Simulation summary

compound; symmetry; system; functional; remark; result; expt.
Ge5P12Se5(101) surface; P21/m, no. 11; -; r²SCAN+rVV10; may be polar; E_surf 0.21 J/m^2; -
Mo3B4; Immm, no. 71; -; PBEsol; -; "shear modulus 194 GPa; tensile modulus 485 GPa"; -
HfGe4S6; P-1, no. 2; -; DD-RSH-CAM with spin-orbit coupling; -; calculated band gap Eg 1.93 eV; -
Cd3InGa2As3S3; Pmm2, no. 25; -; r2SCAN; -; bulk modulus K 62 GPa; -
Tl2MgSnTe4; I-42m; temperature: 300; Boltzmann equation in the hybrid HSE06; -; average fractional linewidth Γ/ω at T = 300 K from the HSE06 phonon BTE 21.07 %; -
Li2CaSnGeTe4; Cm, no. 8; -; r²SCANh, of the electrons alone, at long wavelengths; -; "birefringence magnitude 0.748; n 3.289"; -
ScMgB4; Pmma, no. 51; spin-orbit: if heavy; r2SCAN; -; "r2SCAN electron-phonon resistivity at 300 K in the lowest-resistivity direction, including any SOC correction 6.92 μΩ cm; resistivity along the most resistive direction divided by that along the least resistive (r²SCAN, any spin-orbit correction included) 2.92; ρph(77 K) from Ziman's formula (r2SCAN, with any SOC correction) 0.28 μΩ cm; phonon-limited (1/ρ)(dρ/dT) at T = 300 K 0.597 % per K; electron Drude lifetime τD at T = 300 K from r2SCAN, with spin–orbit correction if any 26.4 fs; unscreened plasma frequency (r2SCAN, spin-orbit corrected where applicable) 4.02 eV"; -
Ba2Sr3Ge2N6; C2/c; (110) surface; r2SCAN; -; E_vac − E_VBM 2.58 eV; -
Lu2O3 (lutetium(III) oxide); Pbcn, no. 60; -; r2SCAN; -; cell volume per atom 13.2 Å³ per atom; Lu2O3 (I213): volume = 13.94 Å³/atom (diffraction)
Ca2HfO4; Pbam; -; r2SCAN; -; heat of formation -3.53 eV atom⁻¹; -
Ba3TeO6 (barium orthotellurate); P-1, no. 2; (121) face; r2SCAN; perhaps lowered by a distortion; E_surf 0.86 J/m^2; -
Cd3MnO4; I4/mmm, no. 139; -; r²SCAN+U; -; cell volume per atom 12.6 Å³ per atom; -